DFT results

According to PET-OMat-S (machine-learned potential), chalcostibite CuSbS2 (Pnma) (-0.5% uniaxial strain along [001]) has a mean lattice thermal conductivity at 300 K of 2.554 W/(m K) and a mean lattice thermal conductivity at 300 K with a single isotope of each element of 2.560 W/(m K). As measured, unstrained CuSbS2 (Pnma) has a thermal conductivity of 1.5 W/(m K) (300 K). At the r2SCAN level, Mg4ZnO5 (R-3m) (6 GPa) shows a mean lattice thermal conductivity at 300 K of 19.98 W/(m K), a lattice thermal conductivity across the c axis at 300 K of 24.41 W/(m K), a lattice thermal conductivity along the c axis at 300 K of 11.12 W/(m K) and a mean lattice thermal conductivity at 300 K with a single isotope of each element of 21.44 W/(m K). At the PET-MAD-S 1.6 (machine-learned potential) level, zircon-type HfSiO4 ([110]–[001] shear strain: +4.5%) shows a mean lattice thermal conductivity at 300 K of 19.23 W/(m K), a lattice thermal conductivity across the c axis at 300 K of 17.76 W/(m K), a lattice thermal conductivity along the c axis at 300 K of 22.19 W/(m K) and a mean lattice thermal conductivity at 300 K with a single isotope of each element of 19.37 W/(m K). In the lab, unstrained HfSiO4 (I41/amd) shows a thermal conductivity of 13.3 W/(m K) (polycrystal, 97.6% dense, 303 K, laser flash and hot disk) and a thermal conductivity of 11 W/(m K) (polycrystal, 295 K). At the PBEsol level, beta-TeO3 ((0001)-plane biaxial strain: -3%) (remark: doubtful: two programs disagree under PBEsol) shows a mean lattice thermal conductivity at 300 K of 54.44 W/(m K), a lattice thermal conductivity across the c axis at 300 K of 45.88 W/(m K), a lattice thermal conductivity along the c axis at 300 K of 71.55 W/(m K) and a mean lattice thermal conductivity at 300 K with a single isotope of each element of 56.46 W/(m K).